First-principles data

We ran PET-MAD-S 1.6 (machine-learned potential) on InAuPdSn (space group P3m1) (remark: without LO-TO splitting) and found that its highest-frequency Γ mode without LO–TO splitting is 184 cm-1. When cubic lithium bismuthide is calculated with SCAN, the V/N is 18.6 Å3/atom. When SnSi3 (space group R-3m) is calculated with MACE-MPA-0 (machine-learned potential), the C44 is 28.80 GPa, the Hill-averaged Poisson ratio is 0.312, the empirically predicted hardness H_V is 4.625 GPa, the isotropic aggregate V_P is 5.631 km/s, the transverse elastic wave velocity in the polycrystal is 2.943 km/s and the θ_D from the mean sound velocity is 340.6 K. When scandium aluminate (ScAlO3) (space group R32) is calculated with AM05, the hole eff. mass (directional harmonic avg.) is 2.610 m0. We ran r2SCAN on Ag2Ga2SeTe3 (space group Pmm2) (at 4.5 gigapascals) and found that its lattice parameter along the a axis is 3.920 Å, its unit-cell edge length b is 5.636 Å, its lattice parameter c is 8.087 Å, its density ρ is 7.593 g cm⁻³, its mean NN distance is 2.746 Å and its Ag-site bond length averaged over the 6 nearest neighbours is 2.868 Å. When TiTa5Al2C4 (space group P3m1) (-2.4% uniaxial deformation along [11-20], cell otherwise fixed) is calculated with PET-MAD-S 1.6 (machine-learned potential), the strain energy per atom is 7.532 meV per atom and the uniaxial tensile stress (negative in compression) is -7.843 GPa. When NiH (space group P42/mmc) is calculated with PBE, the V/N is 7.1 Å3/atom. We ran PBE on Sr3AlAs3 (space group Cmce) and found that its CBM effective mass is 0.54 m0. We ran PBE on a two-dimensional structure of vanadium diselenide (VSe2) (+0.5% in-plane biaxial strain) (remark: not the ground state; doubtful) and found that its net magnetization is 0.23 Bohr magnetons per atom. We ran GW (G₀W₀@PBE) on GeSiO4 (space group P6_3) (at 9 gigapascals) and found that its computed direct band gap is 7.679 eV. When MgZnSSe (space group P3m1) is calculated with CHGNet 0.3.0+D3(BJ) (machine-learned potential), the lowest Γ-point phonon frequency excluding acoustic modes (imaginary reported as negative) is 54.42 cm-1. We ran SevenNet-0 (machine-learned potential) on titanium dioxide (TiO2) (space group Pnma) and found that its V/N is 17.0 Å3/atom. In experiments on TiO2 (P42/mnm), the volume is 10.39 Å³/atom (diffraction). We ran PBEsol on Sc2InAl2N5 (space group C2/m) and found that its ΔE_f is -1.27 eV/atom. We ran mBJ on GaAl3N4 (space group P3m1) (+3% (0001) biaxial strain, out-of-plane dimension fixed) and found that its CBM effective mass is 0.30 m0. When Al2PAs (space group R3m) (biaxial ε_∥ = +1%, (0001) plane) is calculated with r2SCAN+D3(BJ), the strain energy per atom is 2.442 meV per atom and the mean in-plane stress (negative in compression) is 1.850 GPa. When AlGaB4N6 (space group Pm) (biaxial ε_∥ = -1%, (001) plane) is calculated with r2SCAN, the V/N is 7.4 Å3/atom. When Ge3HfTi2O9 (space group P4mm) is calculated with PBE, the hole eff. mass (directional harmonic avg.) is 0.801 m0. When GeSnO4 (space group P2_1/c) (+1.6% (001) biaxial strain, out-of-plane dimension fixed) is calculated with PET-MAD-S 1.6 (machine-learned potential) (remark: without LO-TO splitting), the highest-frequency Γ mode without LO–TO splitting is 763 cm-1. We ran PET-MAD-S 1.6 (machine-learned potential) on Nb5VN3 (space group Cm) (biaxial ε_∥ = -0.75%, (001) plane) and found that its V/N is 12.9 Å3/atom. We ran PBE on InGaP2 (space group P3m1) ([1-100] axis strained uniaxially by -3%) and found that its V/N is 23.3 Å3/atom. When ZnMn2Te4 (space group Fd-3m) is calculated with PBE, the N(E) within ~0.4 eV of E_F is 0.474 states/eV per atom, the spin polarization ratio near the Fermi energy is 45.58 % and the max. atomic spin moment m_s is 3.784 μ_B. We ran HSE06@PBE on Mo4S5Se3 (space group P3m1) and found that its computed direct band gap is 1.350 eV. We ran rev-vdW-DF2 on NbTaN2 (space group P-3m1) and found that its V/N is 10.8 Å3/atom. When cubic rhenium trioxide is calculated with PBEsol, the lowest Γ-point phonon frequency excluding acoustic modes (imaginary reported as negative) is 362.8 cm-1.